Calculated properties

rocksalt LaSb by BEEF-vdW => formation energy -1.26 eV/atom [measured: formation enthalpy -261.1 kJ/mol (300 K, direct-reaction isoperibol calorimetry)]
Ni$_2$AgCu$_5$ in Pmm2, uniaxially strained by -2% along [100] by PET-OMat-S (machine-learned potential) => volume 12.2 Å³/atom
Cu2ZnGeTe4 in Ama2 by r2SCAN => formation energy -0.23 eV/atom
GeSiC in Ima2, P = 6 GPa by PBEsol => density of states within about 0.2 eV of the Fermi level 0.365 states/eV per atom